DFT results

DFT-PBEsol gives gold silver antimonide (AuAgSb3) (space group C2, #5) an average Sb-site bond length (first coordination sphere) of 3.033 angstrom.

DFT-r2SCAN gives sodium zinc vanadium oxide (Na2ZnVO4) (space group P-6m2, #187) an atomic volume of 12.6 Å³ per atom.

PW91 gives rhenium boride (Re3B) (space group Cmcm, #63) a DOS within ~0.2 eV of EF of 0.556 states/eV per atom.

HSEsol predicts that tantalum oxide (Ta2O5) (space group Pmm2, #25) has a theoretical smallest direct gap of 4.050 eV. Experiment gives Ta2O5 (Amm2) a band gap of 4.0 eV (powder, diffuse reflectance).

DFT-PBE gives orthorhombic MgSiN2 (space group Pna21) (-1% uniaxial strain along [100]) a theoretical smallest direct gap of 4.450 eV. As measured, MgSiN2 (Pna21) has a smallest direct gap of 6.35 eV (film, optical transmittance).

PET-OMat-S (machine-learned potential) predicts that Ta3Si3CGe5 (space group P3m1, #156) has a bulk modulus B of 86 GPa.

PET-OMAD-S+D3(BJ) (machine-learned potential) gives indium gallium selenide (InGaSe2) (space group P-6m2, #187) (+1.6% biaxial strain in the (0001) plane, other dimensions held) an energy difference ΔE with respect to the unstrained lattice of 4.092 meV/atom and a mean biaxial stress (tension positive) of 1.586 GPa.

DFT-PBE gives Ge5Si3 (space group P3m1, #156) (+1.6% uniaxial strain along [1-100], other dimensions held) a theoretical bandgap of 0.15 eV.

DFT-PBEsol predicts that indium aluminum nitride (In3AlN4) (space group R3m, #160) (-1% biaxial strain in the (10-10) plane) has an energy difference ΔE with respect to the unstrained lattice of 2.431 meV/atom and a mean biaxial stress (tension positive) of -2.631 GPa.

DFT-PBE predicts that the Pd-Ga compound PdGa2 (space group I4/mcm, #140) (remark: without LO-TO splitting) has a highest phonon wavenumber at q = 0 (without LO–TO splitting) of 233 1/cm.

PET-OMAD-S (machine-learned potential) gives titanium platinum silicide (TiPtSi) (space group Pnma, #62) (-0.8% biaxial strain in the (001) plane) (remark: without LO-TO splitting) a highest phonon wavenumber at q = 0 (without LO–TO splitting) of 443 1/cm.

DFT-r2SCAN predicts that hafnium titanium vanadium nitride (HfTiVN3) (space group P3m1, #156) has a DOS within ~0.2 eV of EF of 0.480 states/eV per atom.

PET-MAD-S 1.6 (machine-learned potential) predicts that Ge2Sn9C (space group P3m1, #156) (remark: without LO-TO splitting) has a highest phonon wavenumber at q = 0 (without LO–TO splitting) of 539 1/cm.

PBE+D3(BJ) gives rubidium lithium bismuth chloride (Rb2LiBiCl6) (space group P4/mmm, #123) an electron effective mass of 0.20 mₑ.

DFT (LDA) gives Sc2SeTe2 (space group R-3m, #166) a theoretical bandgap of 0.00 eV.

PET-OMat-S (machine-learned potential) predicts that NbMnSi2 (space group Pmn21) has a bulk modulus B of 167 GPa.

DFT-PBEsol gives scandium lead niobium oxide (ScPb2NbO6) (space group Amm2, #38) (-2% biaxial strain in the (001) plane) (remark: doubtful) a minimum first-shell distance around Pb of 2.408 angstrom.

DFT-PBEsol gives the Sc-Al compound ScAl2 (space group Fd-3m, #227) (on the lattice of DyAl2) (remark: doubtful) an average nearest-neighbor distance ⟨dNN⟩ of 2.913 angstrom and a ⟨dNN⟩ (Sc site, 16-fold coordination) of 3.266 angstrom.

DFT-PBE gives vanadium tantalum molybdenum oxide (V2TaMoO8) (space group Cmmm, #65) (-2.25% uniaxial strain along [100]) a DOS within ~0.4 eV of EF of 0.484 states/eV per atom, a spin polarization P close to the Fermi level of 84.52 %, a max. atomic spin moment ms of 1.572 μ_B, an energy difference ΔE with respect to the unstrained lattice of 7.996 meV/atom and a uniaxial stress (tension positive) of -9.303 GPa.

DFT-PBEsol predicts that the Lu-In-Al compound LuIn2Al (space group P4/mmm, #123) has a ρ of 8.361 g/cc, an average nearest-neighbor distance ⟨dNN⟩ of 3.107 angstrom, a cell length a of 4.394 angstrom, a length of lattice vector c of 4.439 angstrom and a ⟨dNN⟩ (Al site, 12-fold coordination) of 3.118 angstrom.

DFT-r2SCAN predicts that the Li-Mg-Bi compound LiMgBi (space group P4/nmm, #129) (remark: without LO-TO splitting) has a highest phonon wavenumber at q = 0 (without LO–TO splitting) of 332 1/cm.

DFT-r2SCAN predicts that Ge3N4 (space group I-43d, #220) (remark: doubtful: it includes the strain energy of another functional's geometry) has a formation energy per atom of -0.11 eV/atom. Experimentally, Ge3N4 (phase not stated) has a formation enthalpy of -15.7 kcal/mol, or -0.0973 eV/atom (298 K).

DFT-PBE predicts that a free-standing 2D crystal of zirconium tin sulfide (ZrSnS4) (+0.5% biaxial strain in its plane) has a theoretical smallest direct gap of 0.803 eV.

DFT-PBE predicts that the Ti-Al compound TiAl (space group P4/mmm, #123) (on the lattice of MnAl) has a bulk modulus B of 231 GPa. Experiment gives unstrained TiAl (γ, P4/mmm) a bulk modulus of 111 GPa.